Computed values

Compound, Space group, Method, Result, experiment
BaTeO3, "P2_1/c, #14", r2SCAN, atomic volume 19.6 Å³ per atom, BaTeO3 (P21/m): volume = 18.76 Å³/atom (diffraction)
Pd8CuAg2, C2/m, r2SCAN, "Drude plasma frequency 4.41 eV; Fermi velocity vF (rms) 3.51 ×10⁵ m/s; figure of merit ρ0λ 11.7 ×10⁻¹⁶ Ω m²; ωp,min 4.10 eV; Drude plasma energy (maximum over directions) 4.68 eV; resistivity–mean free path product along the best axis 9.59 ×10⁻¹⁶ Ω m²", -
ZnPuO4, Pnc2, r2SCAN, energy above hull (E_hull) 64 meV/atom; energy of cohesion 4.96 eV/atom; density ρ 8.11 g/cc; formation energy with SOC -2.352 eV/atom, -
La3MgRh8, R3m, r2SCAN, unscreened Drude plasma energy 3.47 eV; minimum unscreened ħω_p over polarizations 3.17 eV; lowest plasmon frequency 10.18 eV; Q_LSP (−ε′/ε″) at 633 nm 0.32; solar absorptance at zero transmittance 36 %; T_lum (film thickness 10 nm) 22 %, -